{"formula": "Mo2 O7 Tm2", "sg": "Cmc21", "xc": "r2SCAN+U", "shear modulus G [GPa]": 43, "elastic modulus [GPa]": 116}
{"formula": "As4 Si2 W1", "sg": "R3m", "xc": "DFT (r2SCAN)", "atomic volume [Å³/atom]": 21.6}
{"formula": "Al2 Fe1 Ni1", "sg": "Pmmm", "measured": "AlFe0.5Ni0.5 (alloy, Pm-3m): formation enthalpy -89 kJ/mol (high-temperature direct synthesis calorimetry)", "xc": "DFT (r2SCAN)", "enthalpy of formation [eV per atom]": -0.44}
{"formula": "LiAuGe2Cl6", "sg": "R-3", "xc": "DFT (r2SCAN)", "remark": "with spin-orbit coupling", "energy above the convex hull of competing phases [meV/atom]": 46}
{"formula": "Se2 Te1", "sg": "R-3m", "xc": "r2SCAN+rVV10", "bulk modulus B0 [GPa]": 30}
{"formula": "Bi1 Ga1 Se2(01-15)", "sg": "R-3m", "xc": "r2SCAN+rVV10", "surface formation energy [J/m²]": 0.26}
{"formula": "La1 O8 Sr7", "sg": "Fm-3m", "xc": "DFT (PBEsol)", "square-wire resistivity ρ (w = 8 nm, T = 300 K) [μΩ-cm]": 73.2}
{"formula": "Bi1 Ca2 Li1 O12 Ti4", "sg": "P42mc", "xc": "r2SCANh", "net magnetization [μB/atom]": 0.00}
{"formula": "YCuSi2", "sg": "Cmcm", "xc": "r2SCAN+rVV10", "density ρ [g/cm^3]": 5.19, "energy above the convex hull of competing phases [meV/atom]": 34, "energy of cohesion [eV per atom]": 5.17, "density of states at the Fermi level [per eV per atom]": 0.20}
{"formula": "Ca1 Na2 Nb2 O8 Ta2", "sg": "Amm2", "xc": "hybrid DFT (HSE06)", "calculated smallest direct band-gap energy Eg,dir [eV]": 2.41}
{"formula": "In1 Li1 N2 Zn1", "sg": "I212121", "xc": "hybrid DFT (HSE06)", "calculated energy band gap [eV]": 1.06}
{"formula": "Bi2 F9 O6 Y5", "sg": "Cm", "xc": "DFT (r2SCAN)", "atomic volume [Å³/atom]": 13.6}
{"formula": "C18 La5 Sr4", "sg": "C2/c", "xc": "DFT (r2SCAN)", "enthalpy of formation [eV per atom]": -0.21}
{"formula": "Ge7 Li17 Mg5 Pd7 Te4", "sg": "R3m", "case": "wavelength: 633, thickness: 10", "xc": "r2SCAN+rVV10", "plasma energy (minimum over polarisation directions) [eV]": 0.04, "Ep,mid/Ep,max of the three principal plasma energies": 1, "width of the transparency window above the lowest plasmon [eV]": 0.19, "reflectivity at 633 nm [%]": 36, "negative of the ratio of the real to the imaginary part of the permittivity at 633 nm": 0.54, "L* colour parameter": 43}
{"formula": "Bi4 Sm3", "sg": "P4/nmm", "xc": "r2SCAN with the coupling to phonons", "γ (r2SCAN) [mJ/(mol K²)]": 18.16}
{"formula": "Ca1 Nd3 Sc4 Te8", "sg": "P2/m", "case": "NM calculation", "xc": "DFT (r2SCAN)", "density ρ [g/cm^3]": 6.06, "density of states at the Fermi level [per eV per atom]": 0.616}